First-principles data

| crystal | symmetry | case | observed | method | calculated E$_{gap}$ [eV] |
|---|---|---|---|---|---|
| 2H-carborundum | - | starting prototype: wurtzite | band gap 3.33 eV (2H, indirect) | hybrid DFT (HSE06) | 3.18 |
| Ca$_{2}$SeTe | P4/mmm | - | - | DFT (r2SCAN) | 2.15 |
| Nb$_{3}$W$_{2}$V | P4/mmm | - | - | hybrid DFT (HSE06) | 0.00 |
| rock salt cadmium(II) sulfide | Fm$\bar{3}$m | (111) biaxial strain, ε = +3% | unstrained CdS (phase not stated): band gap 2.4 eV (bulk macrocrystals) | hybrid DFT (HSE06) | 1.11 |
| AlIn$_{3}$N$_{4}$ | P$\bar{4}$3m | fixed ScIn$_{3}$N$_{4}$ cell | - | hybrid DFT (HSE06) | 1.16 |
| Sc$_{6}$O | P$\bar{3}$1m | under an applied pressure of 1 GPa | - | optB88-vdW | 0.00 |
| titanium(IV) telluride | P6$_{3}$/mmc | - | TiTe2 (P-3m1): band gap 0 eV (metallic, no gap) | SCAN | 0.00 |
| In$_{2}$Al$_{2}$SbAs$_{3}$ | P$\bar{4}$m2 | - | - | hybrid DFT (HSE06) | 1.03 |
| bismuth selenide bromide | P2$_{1}$/m | +3.38% shear deformation between [010] and [100] | unstrained BiSeBr (Pnma): optical gap 1.54 eV (light polarised E perpendicular to c) | DFT (PBEsol) | 1.19 |
| Ga$_{2}$Al$_{2}$Sb$_{3}$As | Pmm2 | - | - | hybrid DFT (HSE06) | 0.85 |
| BaPdInZn$_{2}$ | I4mm | - | - | hybrid DFT (HSE06) | 0.00 |
| SnSi$_{5}$ | I$\bar{4}$m2 | - | - | MS2 | 0.71 |
| Sc$_{2}$HfTe$_{4}$ | Cmmm | (001) biaxial strain, ε = -1% | - | r2SCAN+SOC | 0.00 |
| Sc$_{2}$HfN$_{3}$ | P$\bar{3}$m1 | - | - | PBEsol+SOC | 0.00 |
| IrSiGe | Pmn21 | - | - | HSE12 | 0.00 |
| HfTi2PtS8 | C2/m | - | - | hybrid DFT (HSE06) | 1.07 |